We ran HSE06@PBE on Mg3NH3 (Pm-3m) and found that its calculated largest energy gap near the Fermi level is 4.398 eV and its calculated gap between the highest occupied and lowest unoccupied levels is 4.398 eV.

We ran HSE06@PBE on rhombohedral potassium niobate (R3m) and found that its calculated largest energy gap near the Fermi level is 4.151 eV and its calculated gap between the highest occupied and lowest unoccupied levels is 4.151 eV.

When Zr_Hf⁰ in tetragonal HfZrO₄ (HZO) (I4₁/a) (24-atom cell) is calculated with HSE06, the calculated largest energy gap near the Fermi level is 5.903 eV and the calculated gap between the highest occupied and lowest unoccupied levels is 5.903 eV.

In experiments on GeO2 (rutile, P42/mnm), the band gap is 4.6 eV. When monoclinic GeO₂ (germanium dioxide) (C2/m) is calculated with HSE06+D3(BJ)-ATM, the calculated largest energy gap near the Fermi level is 3.182 eV and the calculated gap between the highest occupied and lowest unoccupied levels is 3.182 eV.

We ran PBEsol on Si_B in rhombohedral Al₅BN₆ (R3) (1 in 4) and found that its calculated largest energy gap near the Fermi level is 4.154 eV and its calculated gap between the highest occupied and lowest unoccupied levels is 0.000 eV.

We ran HSE06 on tetragonal Bi₂O₂S (bismuth oxysulfide) (I4/mmm) and found that its calculated largest energy gap near the Fermi level is 1.520 eV and its calculated gap between the highest occupied and lowest unoccupied levels is 1.520 eV.

When cubic Y₃BePS₄ (P4̄3m) is calculated with LDA, the calculated largest energy gap near the Fermi level is 1.622 eV and the calculated gap between the highest occupied and lowest unoccupied levels is 1.622 eV.

When Ga_P⁰ (next to 4 Al) in orthorhombic Al₄GaP₅ (Imm2) (30-atom cell) is calculated with HSEsol (remark: doubtful: the moment doesn't fit the electron count, so bands are partly filled on this k-mesh), the calculated largest energy gap near the Fermi level is 0.662 eV, the calculated gap between the highest occupied and lowest unoccupied levels is 0.000 eV, the total spin magnetic moment of the cell is 1.499 Bohr magnetons and the largest atomic spin magnetic moment is 0.289 Bohr magnetons.

When Ga_Al⁰ (site 2 of 2) in trigonal Al₂GaSb₃ (P3m1) (24-atom cell) is calculated with LAK, the calculated largest energy gap near the Fermi level is 1.070 eV and the calculated gap between the highest occupied and lowest unoccupied levels is 1.070 eV.

When Vac_Se⁰ (site 3 of 3) in trigonal GaIn₃TeSe₃ (P3m1) (32-atom cell) is calculated with HSE06@PBE, the calculated largest energy gap near the Fermi level is 0.570 eV and the calculated gap between the highest occupied and lowest unoccupied levels is 0.570 eV.

When Zn_Al (next to 2 As and 2 P) in monoclinic GaInAl₂P₃As (Cm) (1 in 12) is calculated with r2SCAN+D3(BJ)-ATM, the calculated largest energy gap near the Fermi level is 1.592 eV and the calculated gap between the highest occupied and lowest unoccupied levels is 0.000 eV.

When Vac_As⁰ in tetragonal LuAsO₄ (lutetium arsenate) (I4₁/amd) (48-atom cell) is calculated with HSE03, the calculated largest energy gap near the Fermi level is 2.171 eV, the calculated gap between the highest occupied and lowest unoccupied levels is 1.576 eV, the total spin magnetic moment of the cell is 1 Bohr magnetons and the largest atomic spin magnetic moment is 0.315 Bohr magnetons.

We ran r2SCAN on Sr substituting for Rb in RbNaH2 (P4/mmm) (1 in 8) and found that its calculated largest energy gap near the Fermi level is 2.447 eV and its calculated gap between the highest occupied and lowest unoccupied levels is 0.000 eV.

We ran r2SCAN on N_O (site 4 of 4) in orthorhombic Nb₂KRbO₆ (Amm2) (16.7% N) (remark: doubtful) and found that its calculated largest energy gap near the Fermi level is 0.329 eV.

In experiments on Zn0.75Mg0.25S (alloy, P63mc), the band gap is 3.95 eV (film, 300 K, optical transmission). We ran HSE06 on MgZn3S4 (P3m1) and found that its calculated largest energy gap near the Fermi level is 3.568 eV and its calculated gap between the highest occupied and lowest unoccupied levels is 3.568 eV.

We ran HSE03 on Cd_Zn⁰ (site 2 of 2) in trigonal ZnCdO₂ (P3m1) (32-atom cell) and found that its calculated largest energy gap near the Fermi level is 1.005 eV and its calculated gap between the highest occupied and lowest unoccupied levels is 1.005 eV.